First-principles data

Q: What does PBEsol give for rhombohedral germanium monoselenide?
A: The computed minimum vertical band gap is 0.282 eV.
As measured, GeSe (orthorhombic layered, Pnma) has a smallest direct gap of 1.21 eV (300 K, photoreflectance).

Q: What does LDA give for a neutral B interstitial in CsBaSb4 (space group Pm) (36-atom cell)?
A: The D(E) averaged from about 0.4 eV below to about 0.4 eV above E$_{F}$ is 0.342 states/eV per atom.

Task: estimate the PBE result for ordered Ge$_{0.75}$Si$_{0.25}$ (space group Cm, No. 8).
Answer: unit cell dimension a 6.952 Å, b 4.015 Å, c-axis length 6.952 Å, calculated density 4.464 g/cm^3, nearest-neighbor distance averaged over all atoms 2.441 Å and mean separation ⟨d⟩ between germanium and its 4 closest neighbors 2.464 Å

Q: What does PBE give for the (10$\bar{1}$0) surface plane of wurtzite zinc(II) oxide (space group P6$_{3}$mc, No. 186) (5.7 Å film)?
A: The E$_{vac}$ − E$_{VBM}$ is 5.85 eV.
Experimentally, the (10-10) surface of ZnO (P63mc) has an ionisation energy of 7.82 eV ((10-10) face).

Task: estimate the r2SCAN result for In substituting for Hg in HgZnSe2 (space group R3m) (under -1% of biaxial strain in the (0001) plane ({111} on the underlying cubic axes), 1 in 7) (remark: doubtful: it includes the strain energy of another functional's geometry).
Answer: energy of substitution -0.23 eV

Task: estimate the PBE+D3(BJ) result for tin-site aluminum ($\mathrm{Al_{Sn}}$) in SnReS$_{3}$Se (space group P3m1, No. 156) (1 in 4).
Answer: D(E) averaged from about 0.4 eV below to about 0.4 eV above E$_{F}$ 0.411 states/eV per atom

Q: What does PBEsol give for the (100) surface plane of Ba-122 (Ba-122) (3.9 Å film) (remark: doubtful)?
A: The computed energy gap is 0.34 eV.
Experiment gives bulk BaFe2As2 (phase not stated) a band gap of 0 eV (a metal, no gap).

Q: What does RPBE give for Hf$_{2}$NbZr$_{3}$C$_{3}$N$_{3}$ (space group P31m, No. 157)?
A: The D(E) averaged from about 0.4 eV below to about 0.4 eV above E$_{F}$ is 0.311 states/eV per atom.

Q: What does Stillinger-Weber (force field) give for the (010) surface plane of ordered Cd$_{0.25}$Zn$_{0.75}$S (space group Amm2, No. 38) (4.7 Å film)?
A: The surface formation energy is 1.21 J/m^2.

Q: What does PBEsol give for the (010) surface plane of IrPtSi$_{2}$ (space group Pmc2$_{1}$, No. 26) (6.0 Å film)?
A: The surface formation energy is 2.22 J/m^2.

Q: What does PBE give for zircon-type lanthanum orthophosphate?
A: The unit cell dimension a is 7.305 Å and the c-axis length is 6.339 Å.

Task: estimate the PBEsol result for GaI3O9 (space group P63).
Answer: computed energy gap 3.11 eV
In experiments on it, the band gap is 3.94 eV (powder, optical measurement).